DFT results

G₀W₀@r2SCAN predicts that orthorhombic dicalcium germanide (at the r2SCAN geometry) has a theoretical smallest direct band-gap energy E_g,dir of 0.95 eV.
rev-vdW-DF2 gives InBr3 (indium(III) bromide) [C2/m] a theoretical smallest direct band-gap energy E_g,dir of 2.32 eV.
HSE06 predicts that alpha-PbAlO(BO3) has an elastic constant C33 of 141 GPa, an elastic constant C44 of 87.0 GPa and an elastic constant C66 of 60.9 GPa.
PBE+U gives triphylite (lithium iron phosphate) (remark: of the electrons alone, at long wavelengths) an index of refraction (n) of 1.77 and a birefringence of 0.0264. As measured, it has a refractive index of 1.696 (triphylite, at 589 nm, least principal value) and a size of the birefringence of 0.007 (triphylite, at 589 nm).
HSEsol predicts that tistarite (titanium(III) oxide) has an E_form of -3.15 eV/atom. When it is measured, the formation enthalpy is -367 kcal/mol (298 K).
HSEsol gives ScCl3 (scandium chloride) [R-3] a theoretical band-gap energy of 5.42 eV.
HSE06 gives Sn2P2S6 (tin thiohypodiphosphate) [Pc] (at the r2SCAN geometry) (remark: it relaxed far from the starting structure) a theoretical band-gap energy of 2.82 eV.
r²SCAN predicts that chalcopyrite silver gallium sulfide (remark: the highest polar mode's) has an ω_TO(Γ) of 359 cm-1.
QSGW gives the Ca-Mg-Bi compound CaMg2Bi2 [P-3m1] (after r2SCAN+rVV10 structural relaxation) a theoretical band-gap energy of 1.58 eV.
PBE+U predicts that orthorhombic tungsten ditelluride has a total magnetic moment per atom of 0.00 Bohr magnetons per atom.
B3LYP gives GaCl3 (gallium trichloride) [C2/m] (remark: it relaxed far from the starting structure) a theoretical smallest direct band-gap energy E_g,dir of 6.39 eV.
SCAN gives Mg2Si (magnesium silicide) [Fm-3m] an elastic constant C33 of 131 GPa, an elastic constant C44 of 51.6 GPa and an elastic constant C66 of 51.6 GPa. As measured, Mg2Si (Fm-3m) has a C44 of 46.4 GPa (300 K).
PBE0 predicts that RbOs2O6 [Fd-3m] has a theoretical band-gap energy of 0.00 eV. Measurements on it find a band gap of 0 eV (a metal, no gap).
PBE+D3 predicts that cubic Laves phase NbCo2 has an atomic volume of 12.3 Å³ per atom. When it is measured, the volume is 12.95 Å³/atom (diffraction).
r2SCAN+rVV10 with independent particles and HSE06's gap predicts that α-SnS [Pnma] (on the r2SCAN+rVV10 structure) has an ε_inf of 12.2. In experiments on SnS (Pnma), the electronic permittivity is 14 (single crystal, along c, 300 K, oscillator fit to polarised far-infrared reflectivity).
optB86b-vdW predicts that Li(H2SeO3)(HSeO3) (lithium trihydrogen selenite) [Pc] has an atomic volume of 10.7 Å³ per atom. Measurements on it find a volume of 10.77 Å³/atom (diffraction).